At the HSEsol level, tetragonal CuScY (I4mm, #107) shows a computed VBM–CBM gap of 0.00 eV. At the SG4 level, tetragonal Ga₂InAs₃ (I4̄m2, #119) (remark: doubtful: the gap is so narrow that the bands may be crossed or inverted) shows a computed VBM–CBM gap of 0.06 eV. At the DD-PBE0+SOC level, tetragonal Ga₂AgLiSe₄ (I4̄2m, #121) (keeping the LiAgGa₂S₄ lattice) shows a computed VBM–CBM gap of 2.17 eV. Experiment gives unstrained Li0.5Ag0.5GaSe2 (alloy, I-42d) a band gap of 2.2 eV. At the HSE12s level, orthorhombic Pd₃O₄ (Cmmm, #65) shows a computed VBM–CBM gap of 0.00 eV. At the B3LYP level, marshite (copper(I) iodide) shows a computed VBM–CBM gap of 2.96 eV. Measurements on it find a band gap of 2.95 eV (298 K). According to B3PW91, rhombohedral magnesium metastannate (MgSnO₃) (R32, #155) has a computed VBM–CBM gap of 4.32 eV. When MgSnO3 (phase not stated) is measured, the optical gap is 3.38 eV (film, direct allowed, spray-deposited from 1:1 Mg:Sn solution, annealed at 500 C, Tauc plot). At the HSEsol level, trigonal Al₂GaP₃ (P3m1, #156) (P = 0.5 GPa) shows a computed VBM–CBM gap of 2.14 eV. According to GGA-PBEsol, orthorhombic phosphorus trioxide (P₂O₃) (Fdd2, #43) has a computed VBM–CBM gap of 4.00 eV. According to DFT-LDA, orthorhombic Pb₂Y (Cmcm, #63) has a computed VBM–CBM gap of 0.00 eV. According to AM05, Co2In3 (P-3m1) has a computed VBM–CBM gap of 0.00 eV. According to SCAN0, tetragonal AlB₂As₃ (I4̄m2, #119) has a computed VBM–CBM gap of 2.15 eV. At the HSE level, rhombohedral Sc₂MgC (R3̄m, #166) (keeping the MgSc₂O lattice) shows a computed VBM–CBM gap of 0.00 eV. At the GGA-PBEsol level, cubic indium nitride (ε_biax = +1.6% in the (001) plane) shows a computed VBM–CBM gap of 0.00 eV. As measured, unstrained InN (zincblende, F-43m) has a band gap of 0.61 eV (direct). According to LAK, rhombohedral GaAlLa₂O₆ (R3̄, #148) has a computed VBM–CBM gap of 5.03 eV. According to TASK, rhombohedral MoSTe (R3m, #160) (ε_biax = +1% in the (0001) plane) has a computed VBM–CBM gap of 0.56 eV. At the HSE level, monoclinic VRbOBr₂Cl₂ (C2, #5) (remark: doubtful: it relaxed to a cell whose proportions differ from the given one's by over 8%) shows a computed VBM–CBM gap of 2.14 eV. At the HSE level, trigonal GaRaO₆I (P312, #149) shows a computed VBM–CBM gap of 4.23 eV. According to HSE, InNbO4 (P2/c) (at 8 GPa) has a computed VBM–CBM gap of 5.06 eV. According to HSE, CdZnSi2As4 (I-4) (-1% biaxial strain in the (100) plane) has a computed VBM–CBM gap of 1.71 eV. At the HSEsol level, tetragonal PtIrTi₂Ge₂ (P4̄m2, #115) shows a computed VBM–CBM gap of 0.00 eV. At the GGA-PBEsol level, monoclinic NbLaS₄ (C2/c, #15) shows a computed VBM–CBM gap of 0.32 eV. At the WC level, rhombohedral ZnBeSeTe (R3m, #160) (uniaxial strain ε = +4.5% along [11̄00]) shows a computed VBM–CBM gap of 1.03 eV. At the HSE12s level, orthorhombic NbTaAsP (Pmm2, #25) (-3% biaxial strain in (001), no Poisson relaxation) shows a computed VBM–CBM gap of 0.00 eV. According to HISS, tetragonal Sn₂GaAgBa (I4mm, #107) has a computed VBM–CBM gap of 0.00 eV. At the DFT-LDA level, monoclinic Ga₂Al₃Sb₂As₃ (Cm, #8) (ε_biax = -1% in the (001) plane) shows a computed VBM–CBM gap of 0.86 eV. According to HSE, tetragonal NiCuMoTi₃ (I4/mmm, #139) (+2% biaxial strain in (110), no Poisson relaxation) has a computed VBM–CBM gap of 0.00 eV. At the GGA-PBEsol level, monoclinic GaZr₂S₄ (P2/m, #10) shows a computed VBM–CBM gap of 0.00 eV. At the HSE level, orthorhombic Lu₃GeSe₂ (Immm, #71) (keeping the Sc₃GeSe₂ lattice) shows a computed VBM–CBM gap of 0.00 eV. According to AM05, tetragonal Zn₂ZrSi (P4/mmm, #123) (keeping the TiZn₂Si lattice) has a computed VBM–CBM gap of 0.00 eV. At the GW (G₀W₀@HSE06) level, trigonal Al₂BP₃ (P3m1, #156) (uniaxial strain ε = +2% along [0001]) shows a computed VBM–CBM gap of 1.93 eV. At the HSE level, orthorhombic SnSi₇ (Pmm2, #25) shows a computed VBM–CBM gap of 0.87 eV. According to r²SCAN, trigonal Zn₆S₃SeTe₂ (P3m1, #156) has a computed VBM–CBM gap of 0.74 eV.